Simulation summary

With DFT-r2SCAN, we obtain for Ga1 Nb5 Sn2 (I4/mcm) a lattice constant a of 10.674 Å and a lattice constant c of 5.158 Å. Measurements on it find a = 10.586, c = 5.177 Å (diffraction).

Calculations on gaseous ZrF4(NHMe2)⁻ (doublet, anion of: (dimethylamine)tetrafluorozirconium) with ωB97X-D3(BJ) (remark: the ion is at best metastable) yield a zero-point energy of 2.779 eV.

Calculations on the reactant complex of the gas-phase ligand exchange Cu(hfac)(vtms) + AlH3 → CuH(vtms) + AlH2(hfac) (singlet; hfac: hexafluoroacetylacetonate, vtms: vinyltrimethylsilane, SiC5H12) with r²SCAN-D4//ωB97X-D3(BJ) (remark: not checked against measurements) yield an enthalpy at 298 K relative to the separated reactants of -63.6 kJ/mol.

Calculations on one CH4 molecule in hydrogenated amorphous silicon, with 10% H (modelled as H12Si108) (at one cell's bottleneck, in a ring of 11 Si atoms, centred 2.05 Å from the nearest atom of the undisturbed glass, closest contact H to Si 1.78 Å) with r²SCAN+rVV10 (remark: not checked against measurements; a learned potential made the glass; bonds of the glass change; a lower path may be missing) yield a barrier to permeation (highest point of the easiest path through the glass, relative to the free gas) of 5.01 eV, a barrier to diffusion (highest point of the easiest path through the glass, relative to the lowest site) of 5.17 eV and a zero-point correction to the barrier to permeation of 0.08 eV.

Calculations on gaseous Si(vinyl)Cl3 (name: trichloro(vinyl)silane) with r²SCAN-D4//ωB97X-D3(BJ) (remark: not checked against measurements) yield a vertical ionization energy of 10.31 eV, an adiabatic ionization energy of 9.84 eV, an adiabatic electron affinity of 0.53 eV and an anion vertical detachment energy of 2.55 eV.

With r²SCAN+rVV10, we obtain for Si(100)-(2×1) passivated with one H per dimer atom (two per dimer) at an adsorbed HCl coverage of 3.4 per nm² (1.18 nm² cell) (remark: a rebuilt layer, which a real surface needn't reach; from a provisional projection) a mean H-Si ICOHP (added H bonded to 1 Si) of -6.05 eV and a mean H-Si bond order ICOBI (added H bonded to 1 Si) of 0.92.

With DFT-r2SCAN, we obtain for Si_N in B1 N1 (F-43m) (remark: this charge state isn't settled) a Bader charge of the Si atom (defect charge +3) of 2.12 e, a Bader charge of the Si atom (defect charge +2) of 2.23 e and a Bader charge of the Si atom (defect charge +1) of 2.41 e.

Calculations on an O atom (neighbours Zn at 1.98 Å (which has 4 O), In at 2.09 Å (5 O), In at 2.16 Å (5 O), In at 2.16 Å (5 O)) in amorphous InGaZnO4 (defect-free, quenched sample 1, 1 eV broadening, energy scale calibrated to ZnO's measured peak) with r²SCAN with a full core hole (remark: not checked against measurements; a learned potential made the glass) yield a peak cross-section of the O K-edge absorption (1st of 5 peaks) of 0.98 Mb, a peak cross-section of the O K-edge absorption (2nd of 5 peaks) of 0.90 Mb, a peak cross-section of the O K-edge absorption (3rd of 5 peaks) of 0.70 Mb, a peak cross-section of the O K-edge absorption (4th of 5 peaks) of 0.55 Mb and a peak cross-section of the O K-edge absorption (5th of 5 peaks) of 0.41 Mb.

With RPBE//rev-vdW-DF2, we obtain for CCC(ads) → C2(ads) + C(ads) on Rh(211) (remark: not checked against measurements) a reaction energy (each species adsorbed separately) of -0.92 eV.

With HSE06 (partly with r²SCAN force constants) + T-matrix and Boltzmann transport, we obtain for Cr_Be in wurtzite BeO (charge -1, 5 unpaired electrons, no free-carrier scattering, 1e20 defects/cm³) (remark: the same calculation in r2SCAN missed its lab check on dopants that give free carriers; the defect's scattering is probably a little low; leaves out scattering by the defect's spin or reorientation) a lattice thermal conductivity at 300 K (perpendicular to c) of 155 W/(m K) and a lattice thermal conductivity at 300 K (along c) of 163 W/(m K).

Calculations on GaN:Zn,Nb (16.7 and 8.33 cat%, respectively), layered hexagonal structure with the layers fixed flat (stress-free, one quasi-random Ga36Zn8Nb4N48 cell) with r²SCAN+rVV10 (remark: not checked against measurements) yield a lattice constant a of 3.344 Å and a lattice constant c of 4.679 Å.

Calculations on oxygen vacancy (V_O) close to the interface between amorphous HfO2 and amorphous In3GaZn2O8 (5.0 Å into the amorphous In3GaZn2O8 from interface 1, at a site bonded to 3 Ga + 1 Zn) with HISS (remark: one site in one model; one charge is only metastable; the glass itself may hold the carrier; the defect moves or rebonds away from this site; a lower structure may be missing; the same calculation in HSE06 missed its lab check) yield a transition level above valence band of amorphous In3GaZn2O8 (+2/0) of 3.76 eV.

With HSE06+D3(BJ)//r²SCAN+rVV10, we obtain for the m-HfO2(-111)-supported Bi_6 cluster (bare support) (lowest form found, unreacted with the surface) (remark: the same calculation in r2SCAN+rVV10 missed its lab check) a binding energy per atom against isolated adatoms (positive if bound) of 1.31 eV, a binding energy per atom against free atoms (positive if bound) of 2.49 eV and an energy to split into adsorbed clusters of 4 and 2 atoms of 0.87 eV.

Calculations on the 180° domain wall on (11-20) in wurtzite Al0.583Mg0.208Ti0.208N (the armchair inversion boundary, one random arrangement of 240 sites) with HSE06 on r²SCAN+rVV10 geometries (remark: not checked against measurements) yield a wall energy of 214 mJ/m² and a mean barrier for the wall to move one step, held flat of 202 mJ/m².

With r²SCAN+rVV10 on r²SCAN geometries, we obtain for an extra Zn atom in amorphous SiOₓ with x = 1.75 (charge +2, Fermi level at mid-gap, mean over cells' lowest sites) (remark: not checked against measurements; the glass is a bond-switching model) a solution energy (against bulk Zn) of 4.07 eV and a solution energy (against a free Zn atom) of 2.38 eV.

With transition-state theory on rev-vdW-DF2//r²SCAN+rVV10, we obtain for bis(cyclopentadienyl)ruthenium adsorbed on a full inhibitor layer of butylphosphonic acid (bound by BuPO3H2 → PC4H10O3* + ½ H2; 5.4 per nm²) on bare Cu(111) (1.48 nm² cell, gas at 10 Pa) (remark: not checked against measurements; with estimated vibrations) a log10 of the equilibrium fractional coverage by the intact molecule, ignoring reactions (250 °C) of -9.4.

Calculations on gaseous GeBr4 (name: germanium tetrabromide) with ωB97M-V without VV10//ωB97X-D3(BJ) (remark: not checked against measurements) yield a mean static electronic polarizability of 17.3 Å³.

Calculations on the second intermediate in the aqueous cleavage of the Si-O bond of Si(OSiH3)(OH)2-OSiH3 (a cluster model of SiO2) by HF with H3O⁺ (3 further explicit waters, etchant at 1 mol/L, its parts already together, associative path; at this point: adduct) with B3LYP-D4/C-PCM yield a Si-O distance (bond to the leaving group) of 1.662 Å, a Si-F distance (new bond) of 1.731 Å and an angle between the new bond and the bond to the leaving group of 91 degrees.

Calculations on an In atom (bonded to 6 O at 2.07 to 2.41 Å) in a-In–Ga–Zn–O with cation ratio In:Ga:Zn = 1:1:2 (defect-free, quenched sample 3) with LAK on r²SCAN geometries (remark: such values missed their lab check, which had only other elements; a learned potential made the glass) yield a quadrupole coupling C_Q of ¹¹⁵In of 297 MHz.

With PBE0-D3(BJ)//ωB97X-D3(BJ), we obtain for the gas-phase dissociative electron attachment e⁻ + n-C4H10 → nBu + H⁻ (parent molecule: butane) (remark: not checked against measurements) a thermochemical threshold energy at 0 K of 3.55 eV.

Calculations on an O atom (bonded to 3 In and 1 Zn; 3.20 Å from the defect) at interstitial H (charge -1; as a hydroxyl; nearest metals Zn at 2.2 Å, In at 2.6 Å, Zn at 2.9 Å, In at 3.1 Å and In at 3.1 Å) in amorphous indium-zinc oxide (2:1 In:Zn) with LAK on r²SCAN geometries (remark: such values missed their lab check; a learned potential made the glass; the structure isn't a minimum in HSE06; it may ionize in a larger cell; metals trap two of the electrons, and in HSE06 such forms are almost never as stable as charge +1; includes a lasting rearrangement of the glass) yield a quadrupole coupling C_Q of ¹⁷O of -2.59 MHz.

Calculations on CH2C adsorption on Ni-terminated δ-Ni2Si(100), axes ordered b < a < c with rev-vdW-DF2 yield a net Bader charge on the adsorbate of -0.96 e, a work function change on adsorption (one adsorbate per 1.05 nm²) of -0.23 eV and a highest harmonic wavenumber of the adsorbate of 3075 cm-1.

With r²SCAN with HSE06 band edges, we obtain for C on O's site in beta-Ga2O3 (C2/m) (on the 4i site with 3 Ga neighbours at a mean 1.87 Å) (remark: a further charge may be stable) a highest stable charge of 4 e and a lowest stable charge of -1 e.

With PBE0-D3(BJ)//ωB97X-D3(BJ), we obtain for the gas-phase dissociative electron attachment e⁻ + GeMe2(SiH3) → GeMe2⁻ + SiH3 (remark: not checked against measurements) a thermochemical threshold energy at 0 K of 1.43 eV.

With DFT-PBEsol, we obtain for SiO2 (P3121) (α-quartz structure, in biaxial tension in (11-20), equal strains in the plane, free along its normal) (remark: not checked against measurements; in r2SCAN an instability sets in before the peak; the crystal gives way abruptly) an ideal biaxial strength (first peak of the true stress) of 40.2 GPa and an engineering biaxial strain at the peak stress of 26 %.

With r²SCAN ΔSCF on r²SCAN+rVV10 geometries, we obtain for a Cl atom (bonded to Ta, and to 2 Ru of the surface; one of 2 alike) of intact adsorbed TaCl5 on bare Ru(0001) (coverage 0.99 per nm²) (remark: its lab check passed, but had no case like this) a core-level Cl 2p3/2 binding energy (from the Fermi level, calibrated to one measured line) of 198.94 eV.

Calculations on interstitial Se inside the layer in free-standing monolayer MoSSe (Janus 2H) with dielectric-dependent range-separated hybrid r²SCAN (remark: the same atoms are lower as another defect; such values missed their lab check) yield a transition level above valence band (0/-1) of 2.45 eV, a transition level below conduction band (0/-1) of 0.14 eV and a transition level relative to the vacuum level (0/-1) of -3.88 eV.

With transition-state theory on RPBE with r²SCAN+rVV10's prefactor, we obtain for an isolated Ir adatom on Ag(111) (remark: the same calculation in r2SCAN+rVV10 missed its lab check on barriers; only a scale, as the barrier is under 3 kT) a rate per path of hopping in the easiest direction (25 °C) of 1.3e+12 s⁻¹, a rate per path of hopping in the easiest direction (100 °C) of 1.4e+12 s⁻¹, a rate per path of hopping in the easiest direction (250 °C) of 1.4e+12 s⁻¹ and a rate per path of hopping in the easiest direction (400 °C) of 1.5e+12 s⁻¹.

With DFT-r2SCAN, we obtain for Y on Al's site next to interstitial H in alpha-Al2O3 (R-3c) (charge +1, C1 symmetry, local vibrational mode: the 3rd highest of 3, a bend or wag of H across its bond to O) (remark: may lie within the host's longitudinal optical band) a share of the mode's kinetic energy (on the defect's H) of 0.49, a share of the mode's kinetic energy (on an O 0.99 Å from the defect's H) of 0.07 and an angle of the motion from the c axis (for the defect's H) of 78 degrees.

With HSE06 ΔSCF on r²SCAN+rVV10 geometries, we obtain for a Cl atom (in C2H6ClSi; bonded to Si; accepting an H bond from N) of the adsorbed product of the step N-H* + SiMe3Cl → N-SiMe2Cl* + CH4 on NH2- and NH-covered beta-phase Si3N4(0001) (6.0 and 6.0 per nm², respectively) (coverage 0.67 per nm²) (remark: not checked against measurements; the product may have lower forms) a core-level Cl 2p3/2 binding-energy shift (relative to Cl bonded to Si in gaseous SiMe3Cl) of -1.57 eV.

Calculations on the reaction MoO2(acac)2(g) + CH3CH(CH3)OH(g) → Mo(s) + CH3C(CH3)O(g) + 4 CH3CHO(g) + 2 CO(g) (acac: acetylacetonate) with ωB97M-V with measured sublimation enthalpies (remark: this method missed its lab check) yield a reaction enthalpy at 298 K of 3.48 eV.

With r²SCAN-D4/SMD//B3LYP-D4, we obtain for the aqueous cleavage of the In-O bond of In(OH)F(H2O)-OIn(OH)2(H2O) (a cluster model of In2O3) by water (3 further explicit waters, in pure water, hydrolysis) (remark: this method missed its lab check; the change with temperature is unreliable; the metal has fewer neighbors than in many solids, so may react far more easily than its film; the metal may hold too few waters; ωB97M-V's barriers on metals are below measured ones; forms with a further bridge, which can be much lower, were left out) a log10 of the Eyring rate per bond in s⁻¹ (80 °C, in pure water) of 6.3 and a log10 of the Eyring rate per bond in s⁻¹ (160 °C, in pure water) of 7.4.